Computed values

C2Ge7Si3 in P3m1 by DFT-HSE06 -> cell volume per atom 18.3 Å3/atom
SiTiZr in P-62m, No. 189 by BLYP -> cell volume per atom 18.3 Å3/atom
Al3Cu2 in P-3m1, No. 164, +1% [11-20] uniaxial strain by DFT-HSE06 -> cell volume per atom 14.9 Å3/atom
CuSi2P3 in Imm2, -3% biaxial strain in the (100) plane by DFT-PBEsol -> cell volume per atom 17.1 Å3/atom
ordered PdSe0.75S1.25 in P3m1, No. 156 by DFT (LDA) -> cell volume per atom 17.2 Å3/atom
Cs2CaCdSb2 in P-4m2 by DFT-PBEsol -> cell volume per atom 37.9 Å3/atom
NiSbTe in Pmn21, No. 31 by r2SCAN+SOC -> cell volume per atom 22.1 Å3/atom
O2S2Sb4SeTe in Cm, No. 8, -1% [010] uniaxial strain by rVV10 -> cell volume per atom 24.7 Å3/atom
BaInPtZn in R3m, No. 160, +0.75% [0001] uniaxial strain by DFT-HSE06 -> cell volume per atom 27.0 Å3/atom
AlB2-type B2Sc, +0.8% (0001) biaxial strain by PET-OMat-S (machine-learned potential) -> cell volume per atom 10.2 Å3/atom [measured: unstrained B2Sc (P6/mmm): volume = 10.08 Å³/atom (diffraction)]
HgZn2Te3 in Imm2 by DFT-HSE06 -> cell volume per atom 30.9 Å3/atom
NiV5 in Cmmm, No. 65 by r2SCAN+rVV10 -> cell volume per atom 12.6 Å3/atom
Cu2InTa in Fm-3m, No. 225, +2% (110) biaxial strain by DFT-HSE06 -> cell volume per atom 15.8 Å3/atom
AsBiO6Sr in P312, No. 149 by SG4 -> cell volume per atom 14.3 Å3/atom
Ar in Pm-3n, No. 223 by HSE06+D3 -> cell volume per atom 46.7 Å3/atom
fcc Ca in Fm-3m, +3% uniaxial strain along [111] by DFT (LDA) -> cell volume per atom 38.7 Å3/atom [measured: unstrained Ca (Fm-3m): volume = 43.93 Å³/atom (298 K, diffraction)]
CaCd3O4 in Pmmm, No. 47 by DFT-PBEsol -> cell volume per atom 13.0 Å3/atom
Ni3B in R-3c by DFT-HSE06 -> cell volume per atom 9.8 Å3/atom [measured: Ni3B (Pnma): volume = 9.48 Å³/atom (293 K, diffraction)]
TeZn in C2/m, No. 12 by HSE06+D3(BJ) -> cell volume per atom 26.3 Å3/atom [measured: TeZn (F-43m): volume = 28.22 Å³/atom (diffraction)]
V4Ni in C2/m, -1.5% biaxial strain in the (001) plane by PET-OMat-S (machine-learned potential) -> cell volume per atom 12.7 Å3/atom
AlSiP in Cm by DFT-r2SCAN -> cell volume per atom 20.5 Å3/atom
fluorite-type Al2Pt, -1.2% [111] uniaxial strain by MS1 -> cell volume per atom 17.1 Å3/atom [measured: unstrained Al2Pt (Fm-3m): volume = 17.20 Å³/atom (diffraction)]
SnGe4S2Se3 in R3m by DFT-PBEsol -> cell volume per atom 21.7 Å3/atom
GaAl2P2As in I-4m2 by mBEEF -> cell volume per atom 21.2 Å3/atom